## ordered Hf$_{0.25}$Zr$_{0.25}$Ti$_{0.5}$Si (Pmmm, No. 47), at 10 GPa
r²SCAN results
a: 3.700 Å
b-axis lattice constant: 4.297 Å
c-axis lattice parameter: 7.540 Å
crystal density: 6.618 g/cc
⟨d$_{NN}$⟩: 2.606 Å
minimum first-shell coordination distance d$_{min}$ of Ti: 2.569 Å

## RbP$_{2}$BiSe$_{6}$ (P2$_{1}$, No. 4)
PBE+D4 results
volume: 27.8 Å^3/atom

## Ga$_{2}$GeSiO$_{7}$ (Cm, No. 8)
GGA-PBEsol results
formation energy per atom: -2.09 eV atom⁻¹

## ordered CdMnSe$_{0.5}$Te$_{1.5}$ (P3m1, No. 156), +1.5% [1-100] uniaxial strain
GGA-PBE results
volume: 25.7 Å^3/atom

## Be$_{3}$Ti (R-3m, No. 166), +2.4% axial strain along [11-20] at fixed cross-section
CHGNet 0.3.0 (machine-learned potential) results
energy difference ΔE with respect to the unstrained lattice: 3.721 meV atom⁻¹
uniaxial stress (+ tensile, − compressive): 4.773 GPa

## NbHfO4 (Cmmm)
GGA-PBE results
elastic Debye temperature θ$_{D}$: 495.8 K

## ordered Ba$_{0.5}$Ca$_{0.5}$ZrO$_{3}$ (Amm2, No. 38)
GGA-PBE results
a: 8.333 Å
b-axis lattice constant: 5.890 Å
c-axis lattice parameter: 6.013 Å
crystal density: 5.130 g/cc
⟨d$_{NN}$⟩: 2.160 Å
minimum distance from Zr to any other atom: 2.041 Å

## ScBiGa$_{2}$O$_{6}$ (R3, No. 146)
GGA-PBE results
formation energy per atom: -2.03 eV atom⁻¹

## L10 IrMn, (110) biaxial strain, ε = +1.2%
GGA-PBE results
D(E) averaged from about 0.4 eV below to about 0.4 eV above E$_{F}$: 1.084 states/eV per atom
largest local spin magnetic moment μ$_{spin}$: 2.454 μ_B
energy difference ΔE with respect to the unstrained lattice: 4.773 meV atom⁻¹
mean biaxial stress (tension positive): 4.804 GPa

## ZrVSiGe (Pmm2, No. 25), at 10 GPa
r²SCAN results
D(E) averaged from about 0.2 eV below to about 0.2 eV above E$_{F}$: 0.462 states/eV per atom

## NiCu (Pm-3m, No. 221)
GGA-PBE results
Fermi-surface average of v$_{F}$: 2.044 10⁵ m/s
largest local spin magnetic moment μ$_{spin}$: 0.089 μ_B
energy relative to the CuPt-type phase: 64.94 meV atom⁻¹

## Ba$_{2}$AlSbO$_{6}$ (P4/mmm, No. 123)
GGA-PBE results
remark: doubtful
directionally averaged hole effective mass (harmonic mean): 1.413 m_0

## Hf4Al2CN (P-3m1), +0.5% biaxial strain in the (0001) plane
GGA-PBEsol results
volume: 15.9 Å^3/atom

## RhCu$_{2}$Al$_{6}$ (C2/m, No. 12), at 15 GPa
GGA-PBE results
volume: 14.8 Å^3/atom

## Ge$_{2}$SnTiO$_{6}$ (P4/mmm, No. 123)
GGA-PBEsol results
volume: 12.1 Å^3/atom

## 4H-Ge (P6$_{3}$/mmc, No. 194)
GGA-PBE results
a: 4.075 Å
c-axis lattice parameter: 13.34 Å
crystal density: 5.031 g/cc
⟨d$_{NN}$⟩: 2.493 Å
minimum distance from Ge to any other atom: 2.490 Å
observed: a = 3.99, c = 13.107 Å (4-layer polytype, powder X-ray diffraction refinement); Ge (phase not stated): density = 5.33 g/cm³ (77 K)

## ordered HgTe$_{0.25}$Se$_{0.75}$ (P-43m, No. 215), (001) biaxial strain, ε = +2%
Stillinger-Weber (force field) results
energy difference ΔE with respect to the unstrained lattice: 4.101 meV atom⁻¹
mean biaxial stress (tension positive): 1.097 GPa

## ordered CdS$_{0.5}$Se$_{0.5}$ (I2$_{1}$2$_{1}$2$_{1}$, No. 24), (001) biaxial strain, ε = +1%
TPSS results
calculated band-gap energy: 0.93 eV

## CuAu-ordered In$_{0.5}$Ga$_{0.5}$Sb
DFT-LDA results
lowest optical phonon frequency at Γ (imaginary shown as negative): 43.13 cm^-1

## PbGeCTe (P3m1), on the lattice of PbGeCSe
DFT-LDA results
D(E) averaged from about 0.2 eV below to about 0.2 eV above E$_{F}$: 0.227 states/eV per atom
Fermi-surface average of v$_{F}$: 12.39 10⁵ m/s

## vacancy-ordered double perovskite Cs$_{2}$SnI$_{6}$
r²SCAN+SOC results
incompressibility: 10 GPa

## In3GaSe4 (P3m1), -1% biaxial strain in the (0001) plane
PBE+D3(BJ) results
a: 3.926 Å
c-axis lattice parameter: 16.69 Å
crystal density: 5.442 g/cc
⟨d$_{NN}$⟩: 2.608 Å
minimum first-shell coordination distance d$_{min}$ of Ga: 2.527 Å
first-shell Ga bond distance (max.): 2.625 Å

## tetragonal SrRuO$_{3}$ (I4/mcm, No. 140), +3% axial strain along [110] at fixed cross-section
GGA-PBE results
D(E) averaged from about 0.2 eV below to about 0.2 eV above E$_{F}$: 0.459 states/eV per atom
spin polarisation near the Fermi level: -36.87 %
largest local spin magnetic moment μ$_{spin}$: 1.338 μ_B
uniaxial stress (+ tensile, − compressive): 7.457 GPa
observed: unstrained SrRuO3 (Pnma): ordered moment = 1.4 μB (for Ru, neutron powder diffraction)

## SnSi3 (R3m), +4.5% biaxial strain in the (0001) plane
GGA-PBEsol results
calculated band-gap energy: 0.00 eV

## ordered Ba$_{0.5}$Sr$_{0.5}$TiO$_{3}$ (P4mm, No. 99), (001) biaxial strain, ε = +1.6%
GGA-PBE results
energy difference ΔE with respect to the unstrained lattice: 5.282 meV atom⁻¹
mean biaxial stress (tension positive): 4.179 GPa

## CdMgBr2I2 (Pmm2), +2.4% shear strain between [010] and [001]
PBE+D3(BJ) results
energy difference ΔE with respect to the unstrained lattice: 0.452 meV atom⁻¹
shear component of the stress tensor: 0.170 GPa

## TiC$_{2}$O$_{6}$ (C222, No. 21)
SevenNet-0 (machine-learned potential) results
volume: 11.7 Å^3/atom

## ordered SrZr$_{0.5}$Ti$_{0.5}$O$_{3}$ (P4/mmm, No. 123)
GGA-PBEsol results
formation energy per atom: -3.28 eV atom⁻¹

## CdCl2-type NiCl2 (R-3m), +2% biaxial strain in the (0001) plane, other dimensions held
r²SCAN results
largest local spin magnetic moment μ$_{spin}$: 1.609 μ_B
observed: unstrained NiCl2 (CdCl2 type, R-3m): ordered moment = 2.11 μB (for Ni)

## AlTiCN (P4/mmm, No. 123)
PW91 results
D(E) averaged from about 0.2 eV below to about 0.2 eV above E$_{F}$: 0.061 states/eV per atom

## SnZnO$_{2}$ (Pmma, No. 51)
rVV10 results
formation energy per atom: -1.26 eV atom⁻¹

## Nb$_{8}$CN$_{7}$ (P-3m1, No. 164), under +3% shear between [1-100] and [0001]
WC results
D(E) averaged from about 0.4 eV below to about 0.4 eV above E$_{F}$: 0.277 states/eV per atom